AuCuIn2Te4 (space group I-42m) | PBEsol | volume 31 Å³ per atom
ordered SrZn0.5Cd0.5OTe (space group Cm) | MACE-MPA-0+D3(BJ) (machine-learned potential) | volume 24 Å³ per atom
Ta2V3W (space group R-3m) | r2SCAN | volume 15 Å³ per atom
ordered MgYCuAs1.5P0.5 (space group Cm) | r2SCAN | volume 20 Å³ per atom
TiPtCu4 (space group F-43m) | r²SCAN-L | volume 13 Å³ per atom
BaCu2 (space group P6/mmm) | PET-OMat-S (machine-learned potential) | volume 25 Å³ per atom
ScBi2S4Br (space group C2/m) | PET-MAD-S 1.6 (machine-learned potential) | volume 25 Å³ per atom
C11b Cr2Al (space group I4/mmm), under uniaxial strain of +2% in the [100] direction | SCAN | volume 12 Å³ per atom
B2 LaZn | PBEsol | volume 25 Å³ per atom [measured: volume = 26.37 Å³/atom (diffraction)]
SrPdH4 (space group Immm) | r2SCAN | volume 12 Å³ per atom
LaIr2B2N (space group I4/mmm), under uniaxial strain of -0.8% in the [001] direction | optB88-vdW | volume 13 Å³ per atom
Ag2InSnSb2 (space group R3m), under uniaxial strain of -0.75% in the [0001] direction | HSEsol | volume 25 Å³ per atom
RbScTe2 (space group R-3m), under uniaxial strain of -1% in the [1-100] direction | r2SCAN | volume 34 Å³ per atom
CaVNiAs2 (space group I-4m2) | N12 | volume 17 Å³ per atom
ordered Ta0.5Nb1.5PN (space group Cm) | r2SCAN | volume 13 Å³ per atom
cuprite (Cu2O), under uniaxial strain of -3% in the [110] direction | MS0 | volume 13 Å³ per atom [measured: unstrained Cu2O (Pn-3m): volume = 12.97 Å³/atom (diffraction)]
ZnBi2ZrO6 (space group R3) | LDA+U | volume 13 Å³ per atom
Rh2GaGe (space group Fm-3m) | r2SCAN | volume 14 Å³ per atom
GaSb-I | PBEsol | volume 29 Å³ per atom
Ge2In2STe4 (space group P-3m1) | rVV10 | volume 29 Å³ per atom
CaIrCuZn (space group R3m) | HSE06 | volume 20 Å³ per atom
BaCoSiO6 (space group P312) | HSE12s (remark: not the ground state) | volume 13 Å³ per atom
NbW2Pd3 (space group P4/mmm) | PBEsol | volume 15 Å³ per atom
BaSrY4O8 (space group F-43m) | LAK | volume 18 Å³ per atom